Q: What does BLYP give for barium copper sulfur fluoride (P4/nmm)?
A: The cell volume per atom is 20.6 Å^3/atom.

Q: What does MS2 give for lanthanum magnesium titanate (P2_1/c)?
A: The cell volume per atom is 12.1 Å^3/atom.
Experiment gives La2MgTiO6 (P21/c) a volume of 12.10 Å³/atom (diffraction).

Q: What does revPBE give for AlB2-type tantalum diboride?
A: The cell volume per atom is 9.3 Å^3/atom.
In experiments on it, the volume is 8.98 Å³/atom (diffraction).

Task: estimate the HSE result for Cs2PdSe8 (I4_1/acd).
Answer: cell volume per atom 35.6 Å^3/atom

Q: What does revTPSS give for Ti2AlN MAX phase?
A: The cell volume per atom is 13.0 Å^3/atom.

Task: estimate the r²SCANh result for LiV3O8 (P21/m).
Answer: cell volume per atom 11.1 Å^3/atom
In experiments on it, the volume is 11.48 Å³/atom (diffraction).

Q: What does revPBE+D3 give for potassium tetracyanomercurate (Fd-3m)?
A: The cell volume per atom is 24.9 Å^3/atom.
Measurements on it find a volume of 23.61 Å³/atom (diffraction).

Q: What does revPBE+D3 give for PbVO2(SeO3)F (Pbca)?
A: The cell volume per atom is 14.8 Å^3/atom.
As measured, it has a volume of 14.46 Å³/atom (293 K, diffraction).

Task: estimate the RPBE result for KBiSe2 (R-3m).
Answer: cell volume per atom 32.9 Å^3/atom
Experiment gives KBiSe2 (R-3m) a volume of 30.22 Å³/atom (298 K, diffraction).

Q: What does r²SCAN0 give for spinel CuRh2S4 (Fd-3m)?
A: The cell volume per atom is 16.6 Å^3/atom.
When it is measured, the volume is 16.76 Å³/atom (diffraction).

Q: What does GGA-PBEsol give for baryte (barium sulfate)?
A: The cell volume per atom is 14.3 Å^3/atom.
As measured, it has a volume of 14.45 Å³/atom (diffraction).

Q: What does GGA-PBE give for rock-salt thorium monosulfide?
A: The cell volume per atom is 23.4 Å^3/atom.
As measured, ThS (Fm-3m) has a volume of 22.93 Å³/atom (diffraction).

Q: What does r²SCAN+rVV10 give for defect chalcopyrite zinc thiogallate?
A: The cell volume per atom is 20.6 Å^3/atom.

Q: What does AFQMC give for wurtzite aluminum nitride (P6_3mc) (using the r²SCAN-relaxed structure) (remark: in a supercell of 12 atoms, carried to the infinite crystal by the RPA)?
A: The cell volume per atom is 10.5 Å^3/atom.
Experiment gives it a volume of 10.43 Å³/atom (diffraction).

Task: estimate the BEEF-vdW result for Cu2NiSn (Fm-3m).
Answer: cell volume per atom 14.4 Å^3/atom
Experimentally, it has a volume of 13.26 Å³/atom (diffraction).

Task: estimate the DFT-LDA result for FeSi-type cobalt monosilicide.
Answer: cell volume per atom 10.3 Å^3/atom

Task: estimate the GGA-PBEsol result for zinc antimonate (P4_2/mnm).
Answer: cell volume per atom 11.4 Å^3/atom
In the lab, it shows a volume of 11.19 Å³/atom (diffraction).

Q: What does OFR2 give for CoGa3 (P4_2/mnm)?
A: The cell volume per atom is 15.1 Å^3/atom.
As measured, CoGa3 (P42/mnm) has a volume of 15.33 Å³/atom (diffraction).

Task: estimate the AM05 result for wurtzite-derived Zn2PN3.
Answer: cell volume per atom 10.4 Å^3/atom

Task: estimate the r²SCAN result for marcasite-type osmium diantimonide.
Answer: cell volume per atom 21.7 Å^3/atom
In experiments on OsSb2 (Pnnm), the volume is 21.24 Å³/atom (298 K, diffraction).

Q: What does LAK give for CsCu2I3 (Cmcm)?
A: The cell volume per atom is 36.7 Å^3/atom.
In experiments on CsCu2I3 (Cmcm), the volume is 34.94 Å³/atom (diffraction).

Q: What does AM05 give for alpha-sodium tetraborate?
A: The cell volume per atom is 11.8 Å^3/atom.
Experimentally, it has a volume of 10.13 Å³/atom (diffraction).

Q: What does revPBE give for KZn4(BO3)3 (P2/c)?
A: The cell volume per atom is 13.8 Å^3/atom.
In experiments on it, the volume is 12.70 Å³/atom (diffraction).

Q: What does PET-OMATPES (a learned potential that was trained on r²SCAN), at its own relaxed structure and not DFT's give for cotunnite-type SnCl2 (Pnma)?
A: The cell volume per atom is 27.7 Å^3/atom.
Measurements on it find a volume of 26.49 Å³/atom (diffraction).

Task: estimate the BEEF-vdW result for trinickel boride (Pnma).
Answer: cell volume per atom 9.6 Å^3/atom
Experiment gives it a volume of 9.48 Å³/atom (293 K, diffraction).

Q: What does GGA-PBE give for CeMoO4Cl (Pc)?
A: The cell volume per atom is 16.1 Å^3/atom.
In the lab, CeMoO4Cl (Pc) shows a volume of 15.71 Å³/atom (297 K, diffraction).

Q: What does revTPSS give for Ce2O3 (P-3m1)?
A: The cell volume per atom is 15.1 Å^3/atom.
Experiment gives Ce2O3 (P321) a volume of 15.80 Å³/atom (diffraction).

Q: What does rVV10 give for Ta4AlC3 MAX phase?
A: The cell volume per atom is 13.1 Å^3/atom.
Experiment gives it a volume of 12.64 Å³/atom (293 K, diffraction).

Q: What does rVV10 give for Co2MnGe (Fm-3m)?
A: The cell volume per atom is 11.9 Å^3/atom.

Q: What does r²SCAN0 give for LuNi (Pnma)?
A: The cell volume per atom is 18.6 Å^3/atom.

Q: What does PBE+D3 give for Ruddlesden–Popper Sr3Ti2O7 (I4/mmm)?
A: The cell volume per atom is 12.9 Å^3/atom.
Experiment gives it a volume of 12.92 Å³/atom (diffraction).

Q: What does PET-MAD (a learned potential that was trained on r²SCAN), at its own relaxed structure and not DFT's give for FeB-type titanium monoboride?
A: The cell volume per atom is 10.6 Å^3/atom.
As measured, it has a volume of 10.67 Å³/atom (diffraction).